Calculated properties

Within N12-SX, the (100) Al1 Cs1 H2 surface (Cmcm) (thickness t = 8.9 Å) is found to have a calculated lowest direct band-gap energy E_dir of 0.539 eV.
Within r2SCAN, carbon-site silicon (site 5 of 6) in C3 Hf1 Nb1 Ta1 (P3m1) (1 out of 24) is found to have a unit-cell parameter a of 3.189 Å, a lattice parameter c of 16.07 Å and a volumetric strain based on volume per atom of 2.051 %.
Within r2SCAN, the (11-20) Co3 Pt1 Rh1 surface (R3m) (thickness t = 6.5 Å) is found to have a surface formation energy of 2.16 J m-2.
Aluminum-site antimony (6-fold site) in Al3 Cu2 (P-3m1) (1 out of 18) was studied in LDA, where its density of states within about 0.4 eV of the Fermi energy equals 0.285 states/eV per atom.
Within HSE06, Ba2 Hf1 Te4 (P2_1/m) is found to have a calculated largest gap near E_F of 2.190 eV and a calculated gap between the highest occupied and lowest unoccupied levels of 2.190 eV.
SiN2 (Pa-3) was studied in PBEsol+SOC, where its calculated largest gap near E_F equals 5.078 eV and its calculated gap between the highest occupied and lowest unoccupied levels equals 5.078 eV.
Barium-site yttrium in As2 Ba1 O8 Zr1 (C2/m) (1 out of 4) was studied in r2SCAN, where its substitution energy equals 1.81 eV.
Within r2SCAN, the (110) surface of Hf4ZrRh (P4/mmm) (9.1 Å film) is found to have a surface formation energy of 1.73 J m-2.
Within r2SCAN, a neutral vacancy on the indium sublattice in In6 Zr1 (Fm-3m) (calculated in a cell of 28 atoms) is found to have a density of states within about 0.4 eV of the Fermi energy of 0.478 states/eV per atom.
Within r2SCAN, Ti substituting for Hf in HfCuGe2 (P4/nmm) (1 in 8) is found to have a density of states within about 0.4 eV of the Fermi energy of 0.362 states/eV per atom.
monoclinic 1T'-WTe2 was studied in r2SCAN+D3(BJ), where its density of states within about 0.4 eV of the Fermi energy equals 0.223 states/eV per atom.
Within PBEsol, Cd1 Hg2 S1 Te2 (Cmc2_1) is found to have a lowest zone-centre optic mode frequency (negative when imaginary) of 20.94 cm⁻¹.
Within r2SCAN, the (010) Ca1 Ir1 O4 surface (P2_1/c) (thickness t = 10.3 Å) is found to have a valence band maximum below the vacuum level of 5.02 eV.
Within PBEsol, the (010) Cu1 Sr2 surface (C2/m) (thickness t = 6.4 Å) is found to have a calculated band-gap energy of 0.00 eV.
the (11-20) Ba1 Mn1 O6 Pt1 surface (P312) (thickness t = 5.1 Å) was studied in HISS (remark: doubtful: the cells may be in different spin or electronic states, so their differences needn't come from the stated change), where its highest spin magnetic moment among all atomic sites equals 1.872 μ_B.
Gallium-site boron in tetragonal AgGaS2 (1 out of 8) was studied in HSE06, where its calculated largest gap near E_F equals 2.390 eV and its calculated gap between the highest occupied and lowest unoccupied levels equals 2.390 eV. When undoped AgGaS2 (I-42d) is measured, the band gap is 2.7 eV (77 K, photoluminescence excitation).